First-principles data

PBEsol gives TiZnIr2 intermetallic (P4/mmm, tetragonal) a mean density of states in a window of roughly ±0.4 eV centred on E_F of 0.189 states/eV per atom, a G_H of 91.53 GPa, a polycrystalline Young's modulus (Hill) of 244.8 GPa, a highest Γ-point phonon frequency of the simulation cell of 264.3 cm^-1, a Poisson's ratio (Hill) of 0.337 and a longitudinal wave velocity of the polycrystalline aggregate of 5.008 km s⁻¹. r2SCAN predicts that ZrAgPdAu intermetallic (Pmmm, orthorhombic) has an atomic volume of 18.0 A^3/atom. r2SCAN predicts that lead rhenium fluoride (PbReF6) (R-3, rhombohedral) (remark: doubtful: it relaxed to a cell whose proportions differ from the given one's by over 8%) has a total magnetic moment per atom of 0.38 μB per atom. r2SCAN predicts that Na4AuIBrCl (P2/m, monoclinic) (+1.6% uniaxial strain along [001], other dimensions held) (remark: without LO-TO splitting) has a highest-frequency Γ mode without LO–TO splitting of 195 cm^-1. PET-OMat-S (machine-learned potential) gives Mo2Ru2CN (Pm) an atomic volume of 11.6 A^3/atom. M06 gives wurtzite cadmium(II) sulfide (P63mc, hexagonal) (+3% biaxial strain in the (0001) plane) a calculated E_g^dir of 2.505 eV. In the lab, unstrained CdS (hexagonal, P63mc) shows a band gap of 2.42 eV. mBEEF gives Li2MgSnSe4 (P2/m) a formation enthalpy of -0.95 eV per atom. PBEsol gives ordered Mg0.2Cd0.8S (R3m, rhombohedral) (-3.6% biaxial strain in the (11-20) plane, other dimensions held) a total energy per atom referenced to zero strain of 28.31 meV per atom and a ⟨σ_∥⟩ (tension positive) of -5.544 GPa. PBEsol predicts that zirconium aluminum carbide (ZrAlC2) (P4/mmm, tetragonal) has a mean density of states in a window of roughly ±0.2 eV centred on E_F of 0.615 states/eV per atom, an average v_F of 4.358 10⁵ m/s, a G_H of 107.4 GPa, a polycrystalline Young's modulus (Hill) of 273.1 GPa, an elastic stiffness c11 of 364.8 GPa and an elastic stiffness c12 of 138.9 GPa. LDA predicts that F (Fmmm) has an atomic volume of 11.5 A^3/atom. LDA gives SrTeSO6 (R3, rhombohedral) (remark: doubtful: the cell and its end members may not have kept one structure) an energy of mixing ΔE_mix (reference states: SrS2O6 and SrTe2O6, both in space group R3) of 270.5 meV per atom. r2SCAN gives ordered In0.8Al0.2As0.8Sb0.2 (R3m, rhombohedral) (+1.5% shear strain between [1-100] and [11-20]) (remark: without LO-TO splitting) a highest-frequency Γ mode without LO–TO splitting of 357 cm^-1. r2SCAN predicts that InAl2PAs2 (Imm2, orthorhombic) (at 4 GPa) has an atomic volume of 22.6 A^3/atom. mTASK predicts that ScSiSe3 (R-3, rhombohedral) has a direction-averaged hole mass m_h (harmonic mean) of 2.018 mₑ. r²SCAN+rVV10 gives YAgNi intermetallic (Imma, orthorhombic) an atomic volume of 17.9 A^3/atom. mBEEF gives δ′-niobium mononitride (P63/mmc, hexagonal) (at 10 GPa) a mean density of states in a window of roughly ±0.2 eV centred on E_F of 0.179 states/eV per atom and an average v_F of 4.881 10⁵ m/s. DD-RSH-CAM predicts that ordered Mg0.5Zn0.5BeSe0.5S1.5 (Cm, monoclinic) has a calculated E_gap of 4.21 eV. rVV10 gives silver hafnium bromide (Ag2HfBr6) (P-31m, trigonal) an atomic volume of 29.4 A^3/atom. r²SCAN+D3(BJ) predicts that wurtzite-derived Zn2PN3 (+1% uniaxial strain along [100]) has a calculated E_gap of 3.11 eV. Measurements on unstrained Zn2PN3 (Cmc21) find a band gap of 3.8 eV (powder, 295 K, diffuse reflectance). r2SCAN gives ZrIrCoAl intermetallic (F-43m, cubic) an atomic volume of 15.1 A^3/atom. PBEsol gives BaCaPtGa intermetallic (R3m, rhombohedral) a bulk modulus K of 23 GPa. CAM-B3LYP predicts that BiHBr2 (P63/mmc, hexagonal) (on the lattice of YHBr2) has a calculated E_g^dir of 3.867 eV. mBJ predicts that Na2CdSTe (P3m1, trigonal) (+2.25% shear strain between [1-100] and [0001]) has a calculated E_g^dir of 2.565 eV. MACE-MPA-0 (machine-learned potential) gives strontium aluminum gallium selenide (SrAlGaSe4) (Ama2, orthorhombic) (remark: without LO-TO splitting) a highest-frequency Γ mode without LO–TO splitting of 365 cm^-1. PBEsol predicts that Ca2ReNi2 intermetallic (C2/m, monoclinic) has a mean density of states in a window of roughly ±0.4 eV centred on E_F of 0.887 states/eV per atom, a G_H of 42.40 GPa, a polycrystalline Young's modulus (Hill) of 109.7 GPa, a highest Γ-point phonon frequency of the simulation cell of 255.5 cm^-1, a Poisson's ratio (Hill) of 0.294 and a longitudinal wave velocity of the polycrystalline aggregate of 4.584 km s⁻¹. HSE12s predicts that ordered Pt5Si0.5Ge0.5 (P-1, triclinic) has a calculated E_gap of 0.00 eV. PET-MAD-S 1.6 (machine-learned potential) predicts that Al2SiS (I-42d, tetragonal) has a formation enthalpy of -0.44 eV per atom. rVV10 gives Cd2MnI5Cl (Cm, monoclinic) (+3% uniaxial strain along [100], other dimensions held) a largest local magnetic moment (spin contribution) of 4.397 Bohr magnetons, a total energy per atom referenced to zero strain of 3.918 meV per atom and a uniaxial stress (+ tensile, − compressive) of 1.168 GPa. PBEsol gives strontium nickel phosphide (SrNi2P2) (I4/mmm, tetragonal) a mean density of states in a window of roughly ±0.2 eV centred on E_F of 0.630 states/eV per atom, a direction-averaged Drude plasma frequency of 4.634 eV, a Drude plasma frequency for light polarized in the basal plane of 5.119 eV, a bare c-axis plasma frequency ω_p,c of 3.468 eV, a ρ × λ (directional average) of 10.86 10⁻¹⁶ Ω m² and a (ρλ)_ab of 8.794 10⁻¹⁶ Ω m². r²SCAN+D3(BJ)-ATM predicts that zinc bismuth iodide (Zn3BiI3) (Pm, monoclinic) (remark: without LO-TO splitting) has a highest-frequency Γ mode without LO–TO splitting of 218 cm^-1. PBEsol gives InBN2 (I-42d, tetragonal) an elastic stiffness c33 of 249.7 GPa, an elastic stiffness c44 of 173.6 GPa, a Poisson's ratio (Hill) of 0.270, a longitudinal wave velocity of the polycrystalline aggregate of 7.676 km s⁻¹, a v_t (polycrystal) of 4.308 km s⁻¹ and a Debye temperature Θ_D from the average sound velocity of 673.3 K. r2SCAN predicts that Ti2PdSb3 (P-4m2) (on the lattice of Hf2PdSb3) has a lowest zone-center optical phonon frequency (negative if imaginary) of 45.87 cm^-1.